{"formula": "AlN in the NaCl (B1) structure containing 29.2% scandium on the metal sites", "case": "stress-free, one quasi-random Al34Sc14N48 cell", "xc": "r2SCAN+rVV10", "a-axis lattice parameter [Å]": 4.191}
{"formula": "Dy-doped polar orthorhombic Hf0.5Zr0.5O2 (Pca2₁) with Dy on 12.5% of cation sites and charge-compensating vacancies on 3.12% of O sites", "case": "stress-free, one quasi-random Hf14Zr14Dy4O62 cell", "xc": "DFT-PBEsol", "remark": "not checked against measurements", "a-axis lattice parameter [Å]": 5.250, "lattice constant b [Å]": 5.075, "c-axis lattice parameter [Å]": 5.121}
{"formula": "polar orthorhombic (Pca21) Hf0.5Zr0.5O2 with Ba on 6.25% of the cation sites and Ta on 12.5% of the cation sites", "case": "stress-free, one quasi-random Hf13Zr13Ta4Ba2O64 cell", "xc": "DFT (LDA)", "remark": "not checked against measurements", "a-axis lattice parameter [Å]": 5.230, "lattice constant b [Å]": 5.035, "c-axis lattice parameter [Å]": 5.035}
{"formula": "Sr-doped polar orthorhombic Hf0.5Zr0.5O2 (Pca2₁) with Sr on 6.25% of cation sites and charge-compensating vacancies on 3.12% of O sites", "case": "(111) film at 0% biaxial strain, one quasi-random Hf15Zr15Sr2O62 cell", "xc": "DFT-PBEsol", "remark": "not checked against measurements", "a-axis lattice parameter [Å]": 5.262, "lattice constant b [Å]": 5.042, "c-axis lattice parameter [Å]": 5.108}
{"formula": "nonpolar layered hexagonal Al0.67Sc0.33N with its layers held flat and calcium substituting for 4.17% of the cations and oxygen for 4.17% of the anions", "case": "stress-free, one quasi-random Al30Sc16Ca2N46O2 cell", "xc": "DFT (LDA)", "remark": "not checked against measurements", "a-axis lattice parameter [Å]": 3.425, "c-axis lattice parameter [Å]": 4.281}
{"formula": "polar orthorhombic (Pca21) Hf0.5Zr0.5O2 with Sc on 6.25% of the cation sites and compensating vacancies on 1.56% of the O sites", "case": "(111) film at +2% biaxial strain, one quasi-random Hf15Zr15Sc2O63 cell", "xc": "r2SCAN+rVV10", "remark": "not checked against measurements", "a-axis lattice parameter [Å]": 5.284, "lattice constant b [Å]": 5.077, "c-axis lattice parameter [Å]": 5.112}
{"formula": "SrTiO3 (perovskite, 8 f.u. cell, 4 Ca in place of Sr)", "case": "one quasi-random cell, (001) film clamped to the lattice of LaNiO3, space group Pm, pseudocubic axes a ≤ b", "xc": "DFT-PBEsol", "remark": "not checked against measurements; for one orientation of the dopants", "cell length a [Å]": 3.796, "lattice parameter b [Å]": 3.796, "c-axis lattice constant [Å]": 3.928, "V/Z [Å^3]": 56.59}
{"formula": "wurtzite GaN with Zn on 4.17% of the cation sites and Nb on 2.08% of the cation sites", "case": "stress-free, one quasi-random Ga45Zn2NbN48 cell", "xc": "DFT (LDA)", "remark": "not checked against measurements", "a-axis lattice parameter [Å]": 3.162, "c-axis lattice parameter [Å]": 5.148}
{"formula": "polar orthorhombic (Pca21) Hf0.5Zr0.5O2 with Yb on 18.8% of the cation sites and compensating vacancies on 4.69% of the O sites", "case": "stress-free, one quasi-random Hf13Zr13Yb6O61 cell", "xc": "DFT-HSE06", "remark": "not checked against measurements; the polar phase is strongly distorted", "a-axis lattice parameter [Å]": 5.248, "lattice constant b [Å]": 5.092, "c-axis lattice parameter [Å]": 5.134}
{"formula": "polar orthorhombic (space group No. 29) Hf0.5Zr0.5O2 with La on 6.25% of cation sites, compensating V_O on 1.56% and uncompensated V_O on 3.12% of O sites", "case": "stress-free, one quasi-random Hf15Zr15La2O61 cell", "xc": "DFT-HSE06", "remark": "not checked against measurements", "a-axis lattice parameter [Å]": 5.281, "lattice constant b [Å]": 5.068, "c-axis lattice parameter [Å]": 5.102}
{"formula": "Ba1 P4 Pd2", "sg": "I4/mmm", "xc": "DFT-r2SCAN", "a-axis length [Å]": 6.844, "c-axis lattice parameter [Å]": 5.963, "experimental value": "a = 6.831, c = 5.936 Å (single crystal, single-crystal X-ray diffraction)"}
{"formula": "cubic zinc-blende GaN with 16.7% of the cations substituted by Er", "case": "stress-free, one quasi-random Ga40Er8N48 cell", "xc": "DFT (LDA)", "remark": "not checked against measurements", "a-axis lattice parameter [Å]": 4.567}
{"formula": "vacancy-compensated 12.5 cation% Al-doped HfO2 in the polar Pca21 structure (3.12% of O sites vacant, dopants grouped on neighbouring cation sites)", "case": "stress-free, Hf28Al4O62 cell", "xc": "DFT-PBEsol", "remark": "not checked against measurements", "a-axis lattice parameter [Å]": 5.227, "lattice constant b [Å]": 4.975, "c-axis lattice parameter [Å]": 5.022}
{"formula": "polar Pca2₁ orthorhombic Hf0.5Zr0.5O2", "case": "(101) film at +2% biaxial strain, one quasi-random Hf16Zr16O64 cell", "xc": "DFT-PBEsol", "remark": "not checked against measurements", "a-axis lattice parameter [Å]": 5.250, "lattice constant b [Å]": 5.135, "c-axis lattice parameter [Å]": 5.064}
{"formula": "Cd3 In1", "sg": "Pm-3m", "xc": "RPBE", "remark": "the lattice has imaginary phonons at 295 K in one or more functionals", "a-axis length [Å]": 4.680}
{"formula": "Cr-doped polar orthorhombic HfO2 (Pca2₁) with Cr on 12.5% of cation sites and charge-compensating vacancies on 3.12% of O sites", "case": "stress-free, one quasi-random Hf28Cr4O62 cell", "xc": "DFT-r2SCAN", "remark": "not checked against measurements", "a-axis lattice parameter [Å]": 5.221, "lattice constant b [Å]": 5.003, "c-axis lattice parameter [Å]": 5.057}
{"formula": "trigonal barium silicide", "xc": "RPBE", "a-axis length [Å]": 4.102, "c-axis lattice parameter [Å]": 5.419, "experimental value": "a = 4.061, c = 5.293 Å (polycrystal, powder XRD)"}
{"formula": "BaTiO3 (perovskite, 8 f.u. cell, 5 Hf in place of Ti)", "case": "one quasi-random cell, stress-free, space group Amm2, pseudocubic axes a ≤ b ≤ c", "xc": "r2SCAN+rVV10", "remark": "not checked against measurements", "cell length a [Å]": 4.082, "lattice parameter b [Å]": 4.124, "c-axis lattice constant [Å]": 4.124, "V/Z [Å^3]": 69.44, "⟨B–X–B⟩ angle (B = octahedral cation, X = bridging anion) [deg]": 176.7, "maximum angular distortion of the unit cell from 90° [deg]": 0.1}
{"formula": "polar orthorhombic (Pca21) Hf0.75Zr0.25O2 with Sr on 6.25% of the cation sites and compensating vacancies on 3.12% of the O sites", "case": "stress-free, one quasi-random Hf23Zr7Sr2O62 cell", "xc": "DFT-r2SCAN", "remark": "not checked against measurements", "a-axis lattice parameter [Å]": 5.282, "lattice constant b [Å]": 5.045, "c-axis lattice parameter [Å]": 5.118}
{"formula": "anatase TiO2 co-doped with 1 In and 1 P on Ti sites per 8 formula units", "case": "lowest arrangement found, stress-free, space group Cm, the ideal anatase cell's axes a ≤ b", "xc": "r2SCAN+rVV10", "remark": "not checked against measurements", "cell length a [Å]": 3.640, "lattice parameter b [Å]": 3.772, "c-axis lattice constant [Å]": 9.992, "V/Z [Å^3]": 34.30}
{"formula": "titanium-doped ZrO2 in the polar Pca2_1 phase, Ti on 12.5% of cation sites", "case": "(111) film at 0% biaxial strain, one quasi-random Zr28Ti4O64 cell", "xc": "DFT (LDA)", "remark": "not checked against measurements", "a-axis lattice parameter [Å]": 5.190, "lattice constant b [Å]": 4.966, "c-axis lattice parameter [Å]": 4.996}
{"formula": "columnar-ordered Sc-substituted wurtzite GaN (Sc on 50% of cation sites, filled columns parallel to the c axis)", "case": "stress-free, Ga24Sc24N48 cell", "xc": "DFT-PBEsol", "a-axis lattice parameter [Å]": 3.375, "c-axis lattice parameter [Å]": 5.121}
{"formula": "wurtzite ZnO with Ge on 4.17% of the cation sites and compensating vacancies on 4.17% of the cation sites", "case": "stress-free, one quasi-random Zn44Ge2O48 cell", "xc": "DFT-PBEsol", "remark": "not checked against measurements", "a-axis lattice parameter [Å]": 3.230, "c-axis lattice parameter [Å]": 5.206}
{"formula": "wurtzite-structure GaN containing 16.7 at.% magnesium and 8.33 at.% niobium relative to total cations", "case": "stress-free, one quasi-random Ga36Mg8Nb4N48 cell", "xc": "r2SCAN+rVV10", "remark": "not checked against measurements", "a-axis lattice parameter [Å]": 3.232, "c-axis lattice parameter [Å]": 5.202}
{"formula": "(Ca, Hf) co-doped layered hexagonal GaN with 4.17% Ca and 4.17% Hf on the cation sites, layers held flat", "case": "stress-free, one quasi-random Ga44Ca2Hf2N48 cell", "xc": "DFT-r2SCAN", "remark": "not checked against measurements", "a-axis lattice parameter [Å]": 3.351, "c-axis lattice parameter [Å]": 4.728}
{"formula": "Er-substituted wurtzite GaN (50% cation-site substitution)", "case": "stress-free, one quasi-random Ga24Er24N48 cell", "xc": "DFT (LDA)", "remark": "not checked against measurements", "a-axis lattice parameter [Å]": 3.486, "c-axis lattice parameter [Å]": 5.173}
{"formula": "the 180° domain wall on (100) in tetragonal PbTi0.667Hf0.333O3", "case": "one random arrangement of 180 sites", "xc": "r2SCAN+rVV10", "a_single-domain [Å]": 3.963, "c-axis lattice parameter (single domain) [Å]": 4.150}
{"formula": "Mg-substituted wurtzite ZnO (16.7% cation-site substitution)", "case": "(0001) film at -3% biaxial strain, one quasi-random Zn40Mg8O48 cell", "xc": "r2SCAN+rVV10", "remark": "not checked against measurements", "a-axis lattice parameter [Å]": 3.135, "c-axis lattice parameter [Å]": 5.336}
{"formula": "silicon-doped Hf0.5Zr0.5O2 in the polar Pca2_1 phase, Si on 6.25% of cation sites", "case": "stress-free, one quasi-random Hf15Zr15Si2O64 cell", "xc": "DFT-r2SCAN", "remark": "not checked against measurements", "a-axis lattice parameter [Å]": 5.320, "lattice constant b [Å]": 5.034, "c-axis lattice parameter [Å]": 5.057}
{"formula": "polar orthorhombic (Pca21) HfO2 with Si on 6.25% of the cation sites", "case": "stress-free, one quasi-random Hf30Si2O64 cell", "xc": "DFT (LDA)", "remark": "not checked against measurements", "a-axis lattice parameter [Å]": 5.207, "lattice constant b [Å]": 4.948, "c-axis lattice parameter [Å]": 4.970}
{"formula": "I1 Pd1 Te1", "sg": "P42/mmc", "xc": "DFT-r2SCAN", "remark": "without dispersion, so weakly bound layers or chains may lie too far apart", "a-axis length [Å]": 7.988, "c-axis lattice parameter [Å]": 5.711}
{"formula": "Y-doped polar orthorhombic HfO2 (Pca2₁) with Y on 12.5% of cation sites and charge-compensating vacancies on 3.12% of O sites", "case": "(111) film at 0% biaxial strain, one quasi-random Hf28Y4O62 cell", "xc": "DFT-r2SCAN", "remark": "not checked against measurements", "a-axis lattice parameter [Å]": 5.252, "lattice constant b [Å]": 5.078, "c-axis lattice parameter [Å]": 5.127}